Calculated properties

With r2SCAN, we obtain for Ho2MnSi2 (C2/m, #12) a mean atomic volume of 20 Å³ per atom.

With r²SCAN+rVV10, we obtain for Ba3Zn2Sb4 (C2/m) a mean atomic volume of 33 Å³ per atom.

Calculations on Ti5N2 (C2/c) with r2SCAN yield a mean atomic volume of 13 Å³ per atom.

With r2SCAN, we obtain for Zr3C2S (P63/mmc, #194) a mean atomic volume of 15 Å³ per atom.

With HSE06, we obtain for La3Ga5SiO14 (P3, #143) a mean atomic volume of 13 Å³ per atom.

Calculations on ScSbTe3 (R3m, #160) with r²SCAN+rVV10 yield a mean atomic volume of 31 Å³ per atom.

Calculations on YTaRu2 (P4/mmm, #123) with r2SCAN yield a mean atomic volume of 18 Å³ per atom.

Calculations on Bi2Ta3S6 (P63/mcm, #193) with r2SCAN yield a mean atomic volume of 23 Å³ per atom.

Experiment gives MgP4 (P21/c) a volume of 19.46 Å³/atom (diffraction). Calculations on MgP4 (P21/c, #14) with r2SCAN yield a mean atomic volume of 20 Å³ per atom.

Calculations on Sc4Zr3O12 (R3) with r2SCAN yield a mean atomic volume of 12 Å³ per atom.

With HSE06, we obtain for CuGeON (Pmc21) a mean atomic volume of 13 Å³ per atom.

With r2SCAN, we obtain for InGeTe3 (R-3, #148) a mean atomic volume of 33 Å³ per atom.

With r²SCAN+rVV10, we obtain for YInSe3 (R3m, #160) a mean atomic volume of 29 Å³ per atom.

Experiment gives ZrO2 (P42/nmc) a volume of 11.16 Å³/atom (diffraction). Calculations on ZrO2 (P42/nmc, #137) with r²SCAN+rVV10 yield a mean atomic volume of 11 Å³ per atom.

With HSE06, we obtain for LaAgO2 (R-3m) a mean atomic volume of 19 Å³ per atom.

Calculations on Ti4BN2 (Cmcm, #63) with r2SCAN yield a mean atomic volume of 11 Å³ per atom.

Calculations on In4Se3 (Pnnm, #58) with r²SCANh yield a mean atomic volume of 29 Å³ per atom.

With r2SCAN, we obtain for Na5GaGe2 (P21/m, #11) a mean atomic volume of 26 Å³ per atom.

Calculations on Y2Re3Ru (P63/mmc, #194) with r2SCAN yield a mean atomic volume of 18 Å³ per atom.

In experiments on Au3In (Pmmn), the volume is 17.98 Å³/atom (diffraction). With r2SCAN, we obtain for Au3In (Pmmn) a mean atomic volume of 18 Å³ per atom.

Experiment gives Ca4TiN4 (P-1) a volume of 15.77 Å³/atom (diffraction). Calculations on Ca4TiN4 (P-1) with r2SCAN yield a mean atomic volume of 16 Å³ per atom.

Calculations on Ba3Y2O6 (I4/mmm, #139) with r2SCAN yield a mean atomic volume of 19 Å³ per atom.

Calculations on As2Se5 (Fdd2, #43) with r2SCAN yield a mean atomic volume of 33 Å³ per atom.

Calculations on Y5BiP4 (I4/m, #87) with r²SCAN+rVV10 yield a mean atomic volume of 24 Å³ per atom.